{"compound": "monoclinic In3P2As", "space_group": "C2", "system": "(100) surface, t_film = 6.3 Å", "method": "evGW0@r²SCAN", "computed minimum vertical band gap [eV]": 1.815}
{"compound": "monoclinic BiScO3", "space_group": "P2_1/c", "system": "(001) surface, t_film = 11.3 Å", "method": "DFT-PBEsol", "computed Eg [eV]": 2.8}
{"compound": "monoclinic SnPbSSe", "space_group": "P2_1/m", "system": "(010) surface, t_film = 8.4 Å", "method": "TPSS", "electron affinity χ [eV]": 3.4}
{"compound": "Mn2IrPtSn2", "space_group": "P-4m2", "method": "DFT-PBEsol", "bulk elastic modulus [GPa]": 123}
{"compound": "Ca3PBr3", "space_group": "Pm-3m", "system": "Cu substituting for Ca, 8.33% Cu", "method": "DSH", "computed energy gap between occupied and unoccupied states [eV]": 3.106, "net spin magnetization integrated over the cell [μ_B]": 1, "highest spin moment of any atom [μ_B]": 0.903}
{"compound": "Pt2MnSe6", "system": "ultrathin sheet", "method": "DFT-PBEsol", "highest spin moment of any atom [μ_B]": 3.000}
{"compound": "monoclinic BiSn6Ni", "space_group": "C2/m", "system": "(110) surface, t_film = 3.4 Å", "method": "r²SCAN+rVV10", "surface energy [J m-2]": 0.7}
{"compound": "monoclinic Bi2La4AsN2", "space_group": "C2/m", "system": "antimony replacing bismuth, substitution level 1/6", "method": "DFT-HSE06", "remark": "doubtful: it includes the strain energy of another functional's geometry", "energy of substitution [eV]": -0.2}
{"compound": "orthorhombic InZn3Hf2", "space_group": "Fmmm", "system": "neutral hafnium on the indium site, 36-atom simulation cell, with respect to the elemental phases", "method": "r²SCAN+rVV10+SOC", "remark": "doubtful: it includes the strain energy of another functional's geometry", "formation energy [eV]": 1.5}
{"compound": "orthorhombic Cu2AgPS4", "space_group": "Pmn2_1", "system": "palladium replacing copper, substitution level 1/8", "method": "HISS", "computed energy gap between occupied and unoccupied states [eV]": 2.072, "net spin magnetization integrated over the cell [μ_B]": 1, "highest spin moment of any atom [μ_B]": 0.707}
{"compound": "tetragonal NiPdCoFe", "space_group": "P4mm", "system": "manganese replacing iron, substitution level 1/8", "method": "DFT-r2SCAN", "a [Å]": 2.606, "c-axis length [Å]": 7.245, "mean dopant-site bond length (CN = 12) [Å]": 2.631, "relative change in volume per atom [%]": 0.969}
{"compound": "orthorhombic TaY3O7", "space_group": "Cmcm", "system": "molybdenum replacing tantalum, substitution level 1/4", "method": "DFT-HSE06", "remark": "doubtful: it includes the strain energy of another functional's geometry", "energy of substitution [eV]": 3.9}
{"compound": "monoclinic aluminum orthoniobate", "space_group": "P2/c", "method": "DFT-PBEsol", "Hill shear modulus [GPa]": 90.66, "polycrystalline Young's modulus (Hill) [GPa]": 237.7, "Poisson's ratio νH in the Hill approximation": 0.311, "longitudinal wave velocity of the polycrystalline aggregate [km/s]": 8.063, "speed of sound (shear waves, polycrystal) [km/s]": 4.224}
{"compound": "AlGa2Se3", "space_group": "P-1", "method": "DFT (LDA)", "average volume per atom [A^3/atom]": 24}
{"compound": "cubic Pt7Co", "space_group": "Fm-3m", "system": "iridium replacing cobalt, substitution level 1/4", "method": "HSEsol", "near-Fermi-level density of states (DOS, window half-width ≈ 0.4 eV) [states/eV per atom]": 0.583, "spin polarisation of the electronic states near the Fermi level [%]": -32.17, "highest spin moment of any atom [μ_B]": 2.511}
{"compound": "monoclinic Cd4MgSeTe4", "space_group": "Cm", "system": "(010) surface, t_film = 6.8 Å", "method": "DFT-PBEsol", "surface energy [J m-2]": 0.3}
{"compound": "wolframite-type indium orthotantalate", "system": "gold replacing indium, substitution level 1/4", "method": "DFT-HSE06", "computed largest energy gap near the Fermi level [eV]": 2.032, "computed energy gap between occupied and unoccupied states [eV]": 1.391}
{"compound": "monoclinic VY2O5", "space_group": "C2/c", "system": "antimony replacing vanadium, substitution level 1/4", "method": "PBEsol+U", "net spin magnetization integrated over the cell [μ_B]": 2.001, "highest spin moment of any atom [μ_B]": 0.965}
{"compound": "Bi3TaO7", "space_group": "C2221", "system": "neutral O interstitial, 44-atom cell, from the pure elements", "method": "DFT-PBEsol", "formation energy [eV]": 0.6}
{"compound": "tetragonal Al4Ni5Zr", "space_group": "P4/mmm", "system": "(110) surface, t_film = 6.1 Å", "method": "HISS", "remark": "doubtful: it includes the strain energy of another functional's geometry", "surface energy [J m-2]": 1.7}
{"compound": "B20 RuGe", "method": "DFT-HSE06", "computed largest energy gap near the Fermi level [eV]": 0.646, "computed energy gap between occupied and unoccupied states [eV]": 0.646, "experiment": "band gap = 0.15 eV (B20 cubic, ceramic, electrical resistivity)"}
{"compound": "trigonal Ti6Ge2Si", "space_group": "P31m", "system": "antimony replacing silicon, substitution level 1/6", "method": "DFT-PBEsol", "energy of substitution [eV]": 1.4}
{"compound": "tetragonal CoIr4Ru4", "space_group": "I4/mmm", "method": "DFT-r2SCAN", "near-Fermi-level density of states (DOS, window half-width ≈ 0.4 eV) [states/eV per atom]": 0.951}
{"compound": "trigonal NiCo2Rh", "space_group": "P3m1", "system": "(11-20) surface, t_film = 7.7 Å", "method": "DFT-r2SCAN", "near-Fermi-level density of states (DOS, window half-width ≈ 0.2 eV) [states/eV per atom]": 0.936, "spin polarisation of the electronic states near the Fermi level [%]": -58.75, "highest spin moment of any atom [μ_B]": 2.117}